Within PET-OMAD-S (machine-learned potential), wurtzite GaN (P63mc) (+3% biaxial strain in the (0001) plane) is found to have a volume of 11.9 Å³/atom. In experiments on unstrained GaN (P63mc), the volume is 11.52 Å³/atom (diffraction).
Within EAM (force field), body-centered cubic molybdenum (-1.2% strain applied along the [111] axis) is found to have a volume of 15.6 Å³/atom. When unstrained Mo (Im-3m) is measured, the volume is 15.57 Å³/atom (diffraction).
Within PET-OMat-S (machine-learned potential), Hg2MgTe3 (Imm2) is found to have a volume of 36.0 Å³/atom.
Within DFT-LDA, trigonal ordered ZnS<sub>0.75</sub>Se<sub>0.25</sub> (No. 156) is found to have a volume of 19.5 Å³/atom.